Calculated properties

C$_{5}$Ge$_{2}$Si$_{5}$ (Pmm2) by GGA-PBEsol → ΔH$_{f}$ 0.41 eV/atom
Ti2V2Si3Ge (Pmm2), +3% uniaxial strain along [001] by rSCAN → computed energy gap 0.00 eV
ZnCdMn$_{2}$ (P4/mmm) by GGA-PBE → density of states within about 0.2 eV of the Fermi energy 0.808 states/eV per atom, average v$_{F}$ 3.290 10⁵ m/s, spin polarization near E$_{F}$ -64.52 %, largest local spin magnetic moment μ$_{spin}$ 3.167 μB
InScN2 (Cm) by GGA-PBEsol → cell volume per atom 14.7 Å³/atom
SiSn (R3m) by r²SCAN (remark: doubtful) → electron effective mass 0.14 m0
lithium indium oxide (R$\bar{3}$m) by PBE+D3 (remark: doubtful: it includes the strain energy of another functional's geometry) → ΔH$_{f}$ -1.77 eV/atom
NiMgO$_{2}$ (R$\bar{3}$m), (0001) biaxial strain, ε = +1.2% by GGA-PBEsol → ε$_{zz}$ (z normal to the (0001) plane) -0.963 %
cubic potassium tantalum oxide, (111) biaxial strain, ε = +0.8% by r²SCAN (remark: doubtful) → hole effective mass (harmonic mean over directions) 1.484 m0
GaInSe$_{2}$ (R3m) by PET-OMat-S+D3(BJ) (machine-learned potential) → G$_{VRH}$ 17.41 GPa, polycrystalline Young's modulus (Hill) 43.84 GPa, elastic stiffness c11 74.04 GPa, elastic stiffness c12 23.10 GPa, elastic stiffness c13 11.50 GPa, elastic stiffness c33 44.47 GPa
BaCaTi2O6 (I-42m), +3.6% biaxial strain in the (100) plane by r²SCAN → energy difference ΔE with respect to the unstrained lattice 34.40 meV atom⁻¹, mean in-plane stress (negative in compression) 11.94 GPa
GeSi$_{3}$O$_{8}$ (Cmmm), (001) biaxial strain, ε$_{∥}$ = +3%, ε$_{⊥}$ = 0 by GGA-PBEsol → hole effective mass (harmonic mean over directions) 1.354 m0, mean in-plane stress (negative in compression) 13.64 GPa
3R-gallium(II) selenide, (0001) biaxial strain, ε$_{∥}$ = +2%, ε$_{⊥}$ = 0 by PBE+D3 → hole effective mass (harmonic mean over directions) 0.157 m0, energy difference ΔE with respect to the unstrained lattice 6.653 meV atom⁻¹, mean in-plane stress (negative in compression) 2.093 GPa; vs experiment: GaSe (phase not stated): hole mass 0.5 m_e (density-of-states, approximate value, p-type, Hall constant)
sodium antimonide (Fm$\bar{3}$m), fixed Na$_{3}$As cell by GGA-PBEsol → computed energy gap 0.87 eV; vs experiment: Na3Sb (hexagonal, P63/mmc): band gap 1.1 eV (n-type photocathode)
TiTa$_{3}$C$_{4}$ (Cmmm) by BLYP → cell volume per atom 11.3 Å³/atom
Na3VO4 (I-42m), +0.8% biaxial strain in the (001) plane by GGA-PBEsol → lattice parameter a 5.039 Å, c 9.405 Å, density 2.558 g/cm^3, mean nearest-neighbour distance 1.941 Å, min. V–1NN distance 1.722 Å, maximum first-shell bond length around vanadium 1.722 Å; vs experiment: unstrained Na3VO4 (cubic): density 2.722 g/cm³
GaGeSbSe$_{4}$ (I$\bar{4}$m2) by LDA → lattice parameter a 5.487 Å, c 10.59 Å, density 6.038 g/cm^3, mean nearest-neighbour distance 2.667 Å, min. Ge–1NN distance 2.729 Å, maximum first-shell bond length around germanium 2.746 Å
CuCoTi$_{2}$ (P4/mmm) by PET-OMat-S (machine-learned potential) → cell volume per atom 13.7 Å³/atom
Ga$_{4}$TeSe$_{2}$S (P3m1), ordered P3m1 structure with 12% unlike-atom pairs by PBE+D3(BJ) → ΔH$_{f}$ -0.51 eV/atom
ScYN$_{2}$ (P4/mmm) by optB86b-vdW → wavenumber of the lowest-lying optical phonon at the Brillouin zone centre (negative if imaginary) -143.5 cm-1
LiNaAs$_{2}$Se$_{4}$ (Cm), uniaxial strain ∥ [010]: -1% by HSE → computed energy gap 0.89 eV
Al$_{3}$GaIn$_{2}$N$_{6}$ (Cm), (001) biaxial strain, ε = +1.5% by PET-OMat-S (machine-learned potential) → cell volume per atom 12.7 Å³/atom
3C-silicon carbide (F$\bar{4}$3m), (111) biaxial strain, ε = -1% by GFN1-xTB (tight binding) (remark: without LO-TO splitting) → highest optical phonon frequency at Γ 709 cm-1; vs experiment: unstrained SiC (3C (zinc blende), F-43m): highest zone-centre phonon 797.5 cm⁻¹ (292 K, FTIR reflectance)
gallium(III) nitride, free-standing 2D crystal by revPBE+D3 → electron effective mass 0.24 m0
Sn$_{2}$CuAu (R3) by LDA (remark: doubtful: it includes the strain energy of another functional's geometry) → ΔH$_{f}$ -0.14 eV/atom